DFT results

Within PBE, the (110) face of Rh [Fm-3m] (t_film = 5.3 Å) (remark: doubtful: it includes the strain energy of another functional's geometry) is found to have a surface energy of 2.64 J/m².
Within r2SCAN+rVV10, Mn2 Nb2 O7 [C2/m] (remark: not the ground state) is found to have a direction-averaged hole mass mh (harmonic mean) of 1.606 m0 and a maximum local spin moment of 4.033 μ_B.
Hf2 N5 Ti2 V1 [I4mm] was studied in PBEsol, where its formation energy from the elements equals -1.77 eV atom⁻¹.
Within PBE, Al2 In1 P3 [Cmc2_1] is found to have a V/N of 22.5 Å3/atom.
A two-dimensional (2D) nanosheet of CdI2-type HfSe2 (1-layer slab) was studied in r2SCAN+rVV10, where its ionization potential equals 5.83 eV.
Within PBE, Ga1 O8 Sc1 Ta2 [Cm] is found to have an average distance d_avg from Sc to the 7 nearest atoms of 2.297 Å and an average distance d_avg from Ga to the 7 nearest atoms of 2.287 Å.
A two-dimensional (2D) nanosheet of Ge3 H1 was studied in PBE, where its ionization potential equals 4.25 eV.
A neutral N vacancy in r-BN [R3m] (50-atom cell, N-rich) was studied in r2SCAN+rVV10, where its formation energy E_f equals 8.17 eV.
Within SevenNet-0 (machine-learned potential), Pd3PtGe4 [Pm] is found to have a V/N of 16.7 Å3/atom.
TaGeSi [Cm] was studied in PBEsol, where its density of states within about 0.4 eV of the Fermi energy equals 0.284 states/eV per atom.
Within LDA, a Pb-for-Ga substitution (Pb_{Ga}) in As2 Ga1 K2 Na1 [C2/c] (1-in-4 replacement) (remark: doubtful: it includes the strain energy of another functional's geometry) is found to have a substitution energy E_sub of 1.19 eV.
A neutral vacant Ti site (Va_{Ti}) (site 4 of 4) in Ge1 Si1 Ti2 [P2_1/m] (32-site supercell) was studied in PBEsol, where its average nearest-neighbor outward relaxation at the defect site equals -0.083 Å and its largest host-atom relaxation distance equals 0.160 Å.
A Bi-for-Se substitution (Bi_{Se}) (site 1 of 3) in Pb2 S3 Se3 Sn4 [Pm] (1-in-6 replacement) was studied in PBEsol, where its substitution energy E_sub equals 1.75 eV.
C3 Si2 Sn1 [Imm2] was studied in PET-MAD-S 1.6 (machine-learned potential), where its lowest optical phonon frequency at Γ (imaginary shown as negative) equals 198.7 1/cm.
Within vdW-DF, the (100) face of Ag2 Cu1 Sn1 [Pmn2_1] (t_film = 4.6 Å) is found to have a WF of 4.33 eV.
Experiment gives CdTe (P63mc) a band gap of 1.47 eV (film, UV-Vis absorption). Within PBE+D3(BJ), the (11-20) face of wurtzite CdTe [P6_3mc] (t_film = 11.5 Å) is found to have a calculated lowest direct bandgap of 1.537 eV.
The (11-20) face of Ag2 Ba2 Bi1 P1 [P-6m2] (t_film = 9.4 Å) was studied in r2SCAN+D3(BJ), where its ionization potential equals 3.64 eV.
A sheet of In3GaSe3S [Cm] (2 layers) was studied in PBE+D4 (remark: doubtful), where its electron affinity χ equals 4.34 eV.
Within PBE, a (001) surface slab of Au1 Cu1 Sn1 (t ≈ 13 Å, outermost Sn atoms replaced with Pb) (remark: doubtful) is found to have a WF of 3.98 eV.
In the lab, Al1 Ga1 O3 (alloy, R-3c) shows a band gap of 6.45 eV (film, XPS energy-loss onset). Within PBE, the (010) face of Al1 Ga1 O3 [Cc] (t_film = 5.6 Å) is found to have a calculated electronic band gap of 3.20 eV.
Cu2 O3 Sr1 [Cmmm] was studied in PBEsol, where its V/N equals 13.0 Å3/atom.
The (101) face of B11 TiCu (t_film = 16.6 Å) was studied in PBE, where its surface energy equals 2.16 J/m².
A Cd-for-Ga substitution (Cd_{Ga}) in Ga1 N3 Sc1 Y1 [P3m1] (1-in-4 replacement) was studied in PBEsol (remark: doubtful), where its net magnetic moment of the simulation cell (spin only) equals 0.328 μ_B and its maximum local spin moment equals 0.033 μ_B.
A N-for-O substitution (N_{O}) (4-fold site) in Na2 O3 Zn2 [P4_32_12] (1-in-12 replacement) was studied in HSE06@PBE (remark: doubtful: differences from other cells or methods may come from unequal k-meshes, smearings or other settings), where its maximum local spin moment equals 0.267 μ_B.
Within PBE, Al1 Ga3 O6 [Cm] (remark: doubtful: it includes the strain energy of another functional's geometry) is found to have an energy of mixing ΔE_mix (reference states: Ga2O3 and Al2O3, both in space group C2/m) of 13.89 meV/atom.
Within PBEsol, an Ag-for-Cu substitution (Ag_{Cu}) in B1 Ba1 Cu1 La1 O5 [P4bm] (1-in-4 replacement) is found to have a substitution energy E_sub of 1.26 eV.
Within PBEsol, the (110) face of Co1 Fe1 Ni1 [I4mm] (t_film = 8.7 Å) is found to have a magnetic moment of 1.68 μ_B/atom.
The (110) face of Bi1 Hf1 Pd1 [I4mm] (t_film = 7.2 Å) was studied in PBE, where its surface energy equals 0.98 J/m².
Within MS2, Sc3Al [P63/mmc] is found to have a density of states within about 0.4 eV of the Fermi energy of 1.221 states/eV per atom.
A neutral P antisite on the Ga site (P_{Ga}) in Al1 Ga1 In2 P4 [R3m] (vs. pure elements, 32 atoms/cell) was studied in LDA (remark: doubtful: it includes the strain energy of another functional's geometry), where its formation energy E_f equals 2.23 eV.
Within LDA, a (110) surface slab of Fe (t ≈ 11 Å, outermost Fe atoms replaced with Ir) (remark: doubtful) is found to have a magnetic moment of 0.00 μ_B/atom.
Within PBEsol, the (11-20) face of Ge2 Hf1 Sn1 [R3m] (t_film = 8.7 Å) (remark: doubtful: the cells may differ in a second way, such as a distortion that only some of them made, so their differences needn't come from the stated change) is found to have a density of states within about 0.2 eV of the Fermi energy of 0.585 states/eV per atom.